Calculated properties

rhombohedral Sn₂SiGe₂ (R3m, no. 160), under an applied pressure of 4 GPa
functional: DFT-r2SCAN
volume: 25.4 Å³ per atom

Ti6Se5O (P-62m)
functional: DFT-r2SCAN
volume: 15.9 Å³ per atom

tetragonal RuPt₂Zn intermetallic (I-4m2, no. 119)
functional: PET-OMat-S (machine-learned potential)
volume: 14.7 Å³ per atom

orthorhombic GaAl₂BSb₄ (Pmm2, no. 25)
functional: DFT-PBEsol
volume: 25.9 Å³ per atom

trigonal In₂GaAs₂Sb (P-3m1, no. 164)
functional: r2SCAN+SOC
volume: 23.3 Å³ per atom

tetragonal tin disulfide (I-42d, no. 122)
functional: DFT-PBEsol
volume: 27.5 Å³ per atom

cubic PtGa intermetallic (Pm-3m, no. 221)
functional: DFT-HSE06
volume: 14.9 Å³ per atom

trigonal SrSbPO₆ (P312, no. 149)
functional: optPBE-vdW
volume: 13.1 Å³ per atom

rhombohedral Au₂GaSb (gold gallium antimonide) (R-3m, no. 166)
functional: PET-OMAD-S (machine-learned potential)
remark: doubtful: it relaxed to a cell whose proportions differ from the given one's by over 8%
volume: 20.0 Å³ per atom

HfGe2 (Cmcm), +2% uniaxial strain along [001]
functional: DFT-r2SCAN
volume: 17.9 Å³ per atom
expt.: unstrained HfGe2 (Cmcm): volume 18.03 Å³/atom (diffraction)

rhombohedral GaAlNP (R3m, no. 160)
functional: TM
volume: 15.4 Å³ per atom

trigonal HfV₂C₂N (P3m1, no. 156)
functional: r2SCAN-L
volume: 10.0 Å³ per atom